When Cu5Cs2Se4 in Cmcm (a < c < b) is calculated with r2SCAN, the lattice constant a is 3.983 Å, the lattice constant b is 19.589 Å and the lattice constant c is 13.202 Å.

When diniobium carbide (Nb2C) in P-3m1 is calculated with RPBE (remark: the lattice has imaginary phonons at 295 K in one or more functionals), the lattice constant a is 3.152 Å and the lattice constant c is 5.011 Å. Experiment gives it a = 3.128, c = 4.974 Å (Mo2C type, pseudohexagonal).

When a perovskite (SrHfO3)_8 cell with 1 O missing and Y occupying 2 of the Hf positions (min-energy config. found, stress = 0, SG Pm, axes apc ≤ bpc ≤ cpc) is calculated with PBEsol (remark: not checked against measurements), the lattice constant a is 4.083 Å, the lattice constant b is 4.115 Å, the lattice constant c is 4.123 Å, the volume per formula unit is 69.29 Å³, the mean bond angle at the anions that join octahedra is 154.4 degrees and the largest deviation of a cell angle from 90° is 0.6 degrees.

When wurtzite Al0.75Sc0.25N with 4.17% Hf on the cation sublattice and 4.17% C on the anion sublattice (fully relaxed, single Al34Sc12Hf2C2N46 SQS) is calculated with r2SCAN (remark: not checked against measurements), the lattice constant a is 3.258 Å and the lattice constant c is 4.996 Å.

We ran PBEsol on nickel(II) telluride (NiTe) in R-3m (remark: without dispersion, so weakly bound layers or chains may lie too far apart) and found that its lattice constant a (hexagonal axes) is 3.790 Å and its lattice constant c (hexagonal axes) is 19.644 Å.

When Hf0.5Zr0.5O2 (polar orthorhombic Pca2₁) doped with Lu on 6.25% of the cation sublattice and charge-balanced by vacancies on 1.56% of O sites ((111) film, +2% biaxial strain, one Hf15Zr15Lu2O63 SQS) is calculated with LDA (remark: not checked against measurements), the lattice constant a is 5.239 Å, the lattice constant b is 5.048 Å and the lattice constant c is 5.072 Å.

When the perovskite phase of KNbO3 ((001) epilayer, +2% equibiaxial strain, Amm2, pseudocubic axes chosen so that a ≤ b) is calculated with PBEsol (remark: not checked against measurements), the lattice constant a is 4.085 Å, the lattice constant b is 4.085 Å, the lattice constant c is 3.933 Å, the volume per formula unit is 65.63 Å³ and the mean bond angle at the anions that join octahedra is 170.2 degrees.

We ran r2SCAN on the wurtzite polymorph of Al0.75Sc0.25N with As substituting for 4.17 of every 100 anions (fully relaxed, single Al36Sc12N46As2 SQS) (remark: not checked against measurements) and found that its lattice constant a is 3.260 Å and its lattice constant c is 5.054 Å.

When (Zn, Mo)-codoped w-AlN with Zn on 6.25% and Mo on 2.08% of cation sites (fully relaxed, single Al44Zn3MoN48 SQS) is calculated with HSE06 (remark: not checked against measurements), the lattice constant a is 3.124 Å and the lattice constant c is 4.990 Å.

We ran r2SCAN on In-substituted wurtzite Al0.75Sc0.25N (16.7% cation-site substitution) (fully relaxed, single Al28Sc12In8N48 SQS) (remark: not checked against measurements) and found that its lattice constant a is 3.286 Å and its lattice constant c is 5.165 Å.

We ran r2SCAN on Zn-Ta codoped zincblende GaN with 16.7% and 8.33% of the cations replaced, respectively (fully relaxed, single Ga36Zn8Ta4N48 SQS) (remark: not checked against measurements) and found that its lattice constant a is 4.548 Å.

When rock salt-type Ga0.75Sc0.25N:Al (16.7% of cations) (fully relaxed, single Ga28Sc12Al8N48 SQS) is calculated with LDA, the lattice constant a is 4.229 Å.

When (Sr, Zr)-codoped w-AlN with Sr on 4.17% and Zr on 4.17% of cation sites (fully relaxed, single Al44Sr2Zr2N48 SQS) is calculated with PBEsol (remark: not checked against measurements), the lattice constant a is 3.170 Å and the lattice constant c is 5.030 Å.

When Pd2LaSi2 in I4/mmm is calculated with r2SCAN, the lattice constant a is 4.294 Å and the lattice constant c is 9.9238 Å. When Pd2LaSi2 (I4/mmm) is measured, a = 4.284, c = 9.862 Å (ThCr2Si2-type tetragonal, powder X-ray diffraction).

We ran LDA on (Zn, Si)-codoped w-GaN with Zn on 25% and Si on 25% of cation sites (fully relaxed, single Ga24Zn12Si12N48 SQS) (remark: not checked against measurements) and found that its lattice constant a is 3.108 Å and its lattice constant c is 5.067 Å.

We ran r2SCAN on β-brass (CuZn) in Pm-3m and found that its lattice constant a is 2.918 Å. When it is measured, a = 2.94 Å (β', B2, phase below 450 °C).